## molybdenum(VI) oxide (space group P4/nmm, no. 129)
PET-OMAD-S (machine-learned potential) results
highest Gamma-point phonon wavenumber of the calculated cell: 978.3 cm-1

## FePt, (110) film, about 11 Å thick ({100} on the underlying cubic axes)
DFT-PBEsol results
net magnetization: 1.6 μB per atom

## SnSiGe2 (space group I-42d, no. 122), (110) surface plane, H-terminated 6.3 Å slab
DFT (LDA) results
γ (relative to bulk and molecular H2): 0.162 J/m2

## In3PAsSb (space group Imm2, no. 44), (010) surface plane, film thickness 4.4 Å
DFT-r2SCAN results
E_vac − E_VBM: 5.0 eV

## TiPdSi2 (space group Pmn21)
DFT-PBE results
remark: without LO-TO splitting
highest Γ-point phonon frequency: 376 cm-1

## FeTeSe (space group Pmn2_1, no. 31)
rSCAN results
remark: doubtful: it includes the strain energy of another functional's geometry
ΔHf: -0.2 eV per atom

## Zr2S3Se (space group P3m1, no. 156), neutral point defect Se(S) (site 3 of 3), 54-atom simulation cell
HSE03 results
computed largest Eg near the Fermi energy: 0.885 eV
computed highest occupied to lowest unoccupied eigenvalue gap: 0.885 eV

## cadmium telluride
DFT-PBEsol results
highest Gamma-point phonon wavenumber of the calculated cell: 148.7 cm-1

## Zn2Cd2SSeTe2 (space group Pmm2, no. 25)
DFT-PBE results
incompressibility: 46 GPa

## β-silicon nitride (space group P6_3/m, no. 176)
PBE0 results
computed largest Eg near the Fermi energy: 6.610 eV
computed highest occupied to lowest unoccupied eigenvalue gap: 6.610 eV
measured: Si3N4 (Fd-3m): band gap 4.85 eV (powder, soft X-ray emission and absorption)

## platinum diselenide, two-dimensional (2D) nanosheet
DFT-HSE06 results
E_vac − E_VBM: 6.2 eV

## CdZnS2 (space group P3m1), Ag substituting for Cd, 1 in 9
DFT-HSE06 results
computed largest Eg near the Fermi energy: 1.894 eV
computed highest occupied to lowest unoccupied eigenvalue gap: 0.315 eV
largest on-site spin moment: 0.150 Bohr magnetons